Computed values

When BAs (P63/mmc) is calculated with vdW-DF (remark: without LO-TO splitting), the top optical phonon is 784 cm-1. As measured, BAs (zinc blende, F-43m) has a highest zone-centre phonon of 697.7 cm⁻¹ (single crystal, Raman spectroscopy).
We ran DFT-PBEsol on NaSb (P4/mmm) (constrained to the NaBi lattice) (remark: without LO-TO splitting) and found that its top optical phonon is 150 cm-1.
When B3Sb2As (Imm2) (biaxially strained by +1.5% in the (001) plane, cell otherwise fixed) is calculated with DFT-PBEsol (remark: without LO-TO splitting), the top optical phonon is 644 cm-1.
When ordered PbZr0.5Ti0.5O3 (Pmm2) is calculated with MACE-MPA-0 (machine-learned potential) (remark: without LO-TO splitting), the top optical phonon is 738 cm-1.
We ran PBE+D3(BJ) on CuPt-ordered In0.5Ga0.5Sb (remark: without LO-TO splitting) and found that its top optical phonon is 203 cm-1.
We ran PET-OMat-S (machine-learned potential) on Ta4CN (P-3) (remark: without LO-TO splitting) and found that its top optical phonon is 675 cm-1.
We ran DFT-PBE on alpha-cristobalite SiO2 (P41212) (remark: without LO-TO splitting) and found that its top optical phonon is 1166 cm-1. Experiment gives it a highest zone-centre phonon of 1196 cm⁻¹ (powder, infrared spectroscopy).
When ordered Ge0.9Si0.1 (R3m) is calculated with DFT-PBEsol (remark: without LO-TO splitting), the top optical phonon is 388 cm-1.
We ran MACE-MPA-0 (machine-learned potential) on Fe2Co6NiSi3 (I4/mmm) (remark: without LO-TO splitting) and found that its top optical phonon is 321 cm-1.
When Cd3S2Se (P-3m1) is calculated with DFT-PBE (remark: without LO-TO splitting), the top optical phonon is 246 cm-1.
We ran MACE-MPA-0+D3(BJ) (machine-learned potential) on ordered CdS0.5Se0.5 (P3m1) ([0001] axis strained by +1.5%, remaining dimensions unchanged) (remark: without LO-TO splitting) and found that its top optical phonon is 248 cm-1.
When Sr2NbTiO6 (P4/mmm) is calculated with MACE-MPA-0 (machine-learned potential) (remark: without LO-TO splitting), the top optical phonon is 643 cm-1.
When SrFCl (F-43m) is calculated with DFT-PBE (remark: without LO-TO splitting), the top optical phonon is 217 cm-1.
When Ba2SnZrO6 (P4/mmm) is calculated with DFT-PBEsol (remark: without LO-TO splitting), the top optical phonon is 713 cm-1.
We ran DFT-PBE on CuAu-ordered Ga0.5Al0.5N (P-4m2) (-1% biaxial strain parallel to (001)) (remark: without LO-TO splitting) and found that its top optical phonon is 684 cm-1.
When Ge4C (I-4m2) is calculated with DFT-PBEsol (remark: without LO-TO splitting), the top optical phonon is 538 cm-1.